First-principles data

Within HSE06, rhombohedral CdGaSbS (space group R3m) (-2.4% biaxial strain in the (11-20) plane) is found to have a strain perpendicular to the (11-20) plane of 1.731 %.
Within PBEsol, wurtzite CdS (space group P63mc) (-1% uniaxial strain along [0001]) is found to have a V/N of 24.6 Å³ per atom. When unstrained CdS (P63mc) is measured, the volume is 25.12 Å³/atom (diffraction).
tetragonal LaRh2P2 (lanthanum rhodium phosphide) (space group I4/mmm) was studied in r2SCAN, where its mass density equals 7.587 g cm⁻³, its mean nearest-neighbour distance equals 2.523 Å, its a equals 3.904 Å, its c-axis lattice parameter equals 11.68 Å and its Rh-site bond length averaged over the 4 nearest neighbours equals 2.355 Å.
Within PBEsol, TaMoC2 (space group P-6) (on the lattice of TaNbC2) is found to have a calculated VBM–CBM gap of 0.00 eV.
cubic BaF2 (space group Fm-3m) (+0.8% biaxial strain in the (110) plane) was studied in PBEsol, where its strain-induced change in total energy equals 0.737 meV per atom and its mean in-plane stress σ∥ (positive = tensile) equals 0.776 GPa.
Within MACE-MPA-0 (machine-learned potential), rhombohedral RbLi2As (rubidium lithium arsenide) (space group R-3m) is found to have a lowest zone-center optical phonon frequency (negative if imaginary) of 33.69 cm^-1.
monoclinic Fe2As2O7 (space group C2/m) was studied in LDA, where its calculated VBM–CBM gap equals 0.00 eV.
trigonal PbPtWO6 (lead platinum tungsten oxide) (space group P312) was studied in PBEsol, where its effective mass of electrons equals 0.86 m₀.
hexagonal LiVTe2 (lithium vanadium telluride) (space group P63/mmc) (+1% biaxial strain in the (0001) plane) was studied in MS2, where its calculated lowest direct bandgap equals 0.452 eV.
Within r2SCAN, triclinic Cu2InGaSe3S (space group P1) is found to have an E_form of -0.59 eV atom⁻¹.
monoclinic Ta5Cu intermetallic (space group P2/m) was studied in HSE06, where its V/N equals 17.2 Å³ per atom.
Within LDA, orthorhombic AuCu intermetallic (space group Pmmn) is found to have a DOS near EF (about ±0.2 eV) of 0.264 states/eV per atom and a ⟨vF⟩ of 10.28 10⁵ m/s.
In5NP2As2 (space group R3m) (at 4 GPa) was studied in HSE06, where its calculated VBM–CBM gap equals 0.00 eV.
Within r2SCAN0, tetragonal ordered Mg0.25Zn0.75O (space group P-4m2) (on the lattice of CdZn3O4) is found to have a calculated lowest direct bandgap of 3.711 eV. In the lab, Mg0.25Zn0.75O (alloy, P63mc) shows a band gap of 3.83 eV (film, optical absorption).
tetragonal K2MgSiS4 (space group I-42m) was studied in r2SCAN, where its mass density equals 2.288 g cm⁻³, its mean nearest-neighbour distance equals 2.442 Å, its a equals 7.717 Å, its c-axis lattice parameter equals 6.309 Å and its mean interatomic distance between potassium and its 14 nearest neighbouring atoms equals 3.454 Å.
hexagonal ZrNi2Zn3 intermetallic (space group P6/mmm) was studied in r2SCAN+rVV10, where its E_form equals -0.36 eV atom⁻¹.
Within PBEsol, tetragonal MgNbCo2 intermetallic (space group P4/mmm) is found to have a lowest zone-center optical phonon frequency (negative if imaginary) of 158.5 cm^-1.
Within SevenNet-l3i5 (machine-learned potential), rhombohedral CaScSe2 (calcium scandium selenide) (space group R-3m) is found to have a GH of 30.24 GPa, a polycrystalline Young's modulus (Hill) of 78.54 GPa, an elastic stiffness constant C11 of 100.3 GPa, an elastic stiffness constant C12 of 39.98 GPa, an elastic stiffness constant C13 of 51.69 GPa and an elastic stiffness constant C33 of 99.12 GPa.
orthorhombic Cu2SiS2Se (space group Imm2) was studied in TASK (remark: doubtful), where its reciprocal of the direction-averaged inverse hole effective mass equals 1.162 m₀.
Within HSE06, hexagonal YPd3Al2 intermetallic (space group P6/mmm) is found to have a bulk modulus of 126 GPa.
Within SevenNet-0 (machine-learned potential), EuPtAgGe2 (space group I-4m2) (remark: not the ground state) is found to have an E_form of -0.59 eV atom⁻¹.
Within r2SCAN+SOC, tetragonal In3BN2P2 (space group P-4m2) (+0.75% biaxial strain in the (001) plane) is found to have a V/N of 16.9 Å³ per atom.
monoclinic CsKCd2SPo2 (space group Cm) (+1.2% biaxial strain in the (001) plane) was studied in r2SCAN, where its lowest zone-center optical phonon frequency (negative if imaginary) equals 40.09 cm^-1.
Within PBEsol+DMFT, rhombohedral Mo2Si3C5 (space group R3m) is found to have a largest persistent d-electron local moment in the paramagnet of 0.231 μ_B, an instantaneous d-shell moment (maximum over sites) of 1.742 μ_B and a quasiparticle mass enhancement factor m*/mb of 1.170.